DFT results

TaWO4 in P-421m by DFT (r2SCAN) => volume 11.5 Å3/atom
ScCu2InO4 in P-3m1 by DFT (PBE) (remark: doubtful) => hole conductivity effective mass (directional harmonic mean) 2.874 m_0
Fe2CoPd in P4/mmm, -2.4% biaxial strain in the (001) plane by PET-OMat-S (machine-learned potential) => strain energy Es 4.851 meV/atom, average in-plane stress (tensile positive) -2.314 GPa
InGaAlP3 in Imm2 by PBE+D3(BJ) => calculated band-gap energy 1.41 eV
TiAu2 in I4/mmm by DFT (r2SCAN) => volume 16.9 Å3/atom [expt.: volume = 16.74 Å³/atom (diffraction)]
Li2PbTa2O7 in I4/mmm by DFT (PBE) => formation energy -2.52 eV/atom
ordered In0.5Ga0.25Al0.25As in Cm by DFT (PBEsol) => ⟨d⟩ from the As site to its 4 NNs 2.545 Å
SrSc2B2O7 in R32, on the lattice of BaSc2B2O7 by DFT (PBE) => calculated band-gap energy 4.33 eV